Within r²SCAN0, CsCeCdSe₃ in Cmcm is found to have a m_spin(Ce) of 1.01 μB.
La₂O₂(SO₄) in C2/c was studied in PBE+D3, where its average volume per atom equals 14 Å³/atom.
EuB₆ in Pm3̄m was studied in BEEF-vdW, where its m_spin(Eu) equals 6.74 μB.
FeGa3 in P42/mnm was studied in BLYP, where its lattice constant a equals 6.370 Å and its c-axis lattice parameter equals 6.761 Å. When it is measured, a = 6.263, c = 6.556 Å (tP16).
YCrO4 in I41/amd was studied in revPBE+D3 (remark: D3 may have made this false), where its average volume per atom equals 14 Å³/atom. Experiment gives it a volume of 13.17 Å³/atom (diffraction).
ferroelectric LiTaO₃ in R3c was studied in rev-vdW-DF2, where its lattice constant a equals 5.154 Å and its c-axis lattice parameter equals 13.848 Å. When it is measured, a = 5.155, c = 13.784 Å (undoped, melt Li/Ta 0.951, powder X-ray diffraction).
Cu2SnS3 in Cc was studied in PBE, where its lattice constant a equals 6.708 Å, its unit cell dimension b equals 11.618 Å, its c-axis lattice parameter equals 6.737 Å and its beta equals 109.70 degrees. When it is measured, a = 6.66, b = 11.54, c = 6.66 Å (powder, XRD, on the paper's own axes).
CTGS (Ca₃Ga₃TaSi₂O₁₄) was studied in B3LYP, where its electronic contribution to the dielectric constant equals 3.13.
L12 Cu₃Au was studied in MS2, where its average volume per atom equals 13 Å³/atom. In the lab, it shows a volume of 13.08 Å³/atom (diffraction).
Within optB88-vdW, cubic NaClO₃ is found to have a formation energy of -0.8 eV/atom. Experiment gives it a formation enthalpy of -365.8 kJ/mol (cubic).
SrCrO4 in P21/c was studied in SCAN, where its lattice constant a equals 6.702 Å, its unit cell dimension b equals 7.355 Å, its c-axis lattice parameter equals 8.553 Å and its beta equals 126.59 degrees. Experimentally, it has a = 7.065, b = 7.376, c = 6.741 Å (monazite-type, P21/n setting, powder XRD, on the paper's own axes).
lawsonite (CaAl₂Si₂O₇(OH)₂·H₂O) in Cmcm was studied in SCAN, where its formation energy equals -2.6 eV/atom. Experiment gives it a formation enthalpy of -4846.4 kJ/mol for CaAl2Si2O7(OH)2(H2O) (lawsonite, 298.15 K).